Calculated properties

compound; symmetry; system; theory; result; experiment
orthorhombic SiH₃Cl; Cmc2₁; under 1 GPa; HSE06+D3; calculated minimum direct band gap 6.872 eV; -
T′-La2CuO4; I4/mmm; -; GGA-PBEsol; atomic volume 14.0 Å^3/atom; La2CuO4 (Cmce): volume 13.63 Å³/atom (diffraction)